DFT results

We ran rev-vdW-DF2 on MnCl2 in C2/m (-1.2% biaxial strain in the (001) plane) and found that its magnetization M is 0.00 μB per atom.
When CuCd3Zn2O6 in P3m1, #156 is calculated with DFT-LDA, the magnetization M is 0.00 μB per atom.
We ran DFT-LDA on Hf2NbCr2N5 in R3m, #160 (-3% biaxial strain in the (0001) plane, other dimensions held) (remark: doubtful) and found that its magnetization M is 0.31 μB per atom.
We ran revPBE on L10 NiFe in P4/mmm, #123 and found that its magnetization M is 1.68 μB per atom. Experiment gives Fe0.5Ni0.5 (alloy, Fm-3m) a saturation moment per atom of 1.69 μB (experimental value quoted from Swartzendruber et al.).
When Mg2CoF6 in P-31c, #163 is calculated with PBE+U, the magnetization M is 0.33 μB per atom.
When Heusler MnFe2Al in Fm-3m, #225 (+0.8% uniaxial strain along [110]) is calculated with DFT (PBEsol) (remark: not the ground state), the magnetization M is 0.51 μB per atom. When unstrained MnFe2Al (Fm-3m) is measured, the saturation moment per atom is 0.395 μB (magnetization).
When ScTiBiAlO6 in R3, #146 (+0.8% biaxial strain in the (0001) plane) is calculated with DFT (PBEsol), the magnetization M is 0.06 μB per atom.
When Mn3Al in Fm-3m is calculated with WC (remark: not the ground state), the magnetization M is 0.60 μB per atom.
When CaVSi2O7 in Cmcm, #63 is calculated with PBE+U, the magnetization M is 0.09 μB per atom.
When VMoS4 in P-6m2, #187 (on the lattice of TaMoS4) is calculated with PBE+D3(BJ), the magnetization M is 0.14 μB per atom.
When MnPdNi2 in Pmmm, #47 is calculated with DFT (PBEsol), the magnetization M is 0.00 μB per atom.
We ran DFT (PBEsol) on RuNiAg2 in P4/mmm, #123 and found that its magnetization M is 0.00 μB per atom.
When Cs2AuCoF6 in Fm-3m (on the lattice of Cs2AgCoF6) is calculated with TPSS, the magnetization M is 0.27 μB per atom.
When cobalt aluminide (CoAl) in P3m1, #156 is calculated with revTPSS, the magnetization M is 0.63 μB per atom.
When CoCu2 in P-3m1 is calculated with TPSS, the magnetization M is 0.49 μB per atom.
When manganese bismuth (MnBi) in P63/mmc, #194 (+1.2% biaxial strain in the (0001) plane) is calculated with AM05, the magnetization M is 1.72 μB per atom. In the lab, unstrained MnBi (NiAs type, low-temperature phase, P63/mmc) shows a saturation moment per atom of 1.92 μB.
When NbZrTi2O8 in P-4m2, #115 is calculated with r2SCAN meta-GGA, the magnetization M is 0.08 μB per atom.
When Pb2ZrRuO6 in I4mm, #107 is calculated with TPSS, the magnetization M is 0.20 μB per atom.
When V3Co2NiSi3 in P3m1, #156 is calculated with DFT (PBEsol), the magnetization M is 0.00 μB per atom.
When Ti2NbVS8 in Pmmm (+3% shear strain between [010] and [100]) is calculated with AM05, the magnetization M is 0.00 μB per atom.
When NbVCo6 in R3m, #160 is calculated with DFT (PBE), the magnetization M is 0.00 μB per atom.
We ran MS2 on NaDyS2 in R-3m, #166 and found that its magnetization M is 1.25 μB per atom.
We ran PBE+U on CoZnOSe in P3m1, #156 (on the lattice of CoZnOS) and found that its magnetization M is 0.74 μB per atom.
We ran DFT (PBEsol) on Fe2MnNi3B6 in Amm2, #38 and found that its magnetization M is 0.18 μB per atom.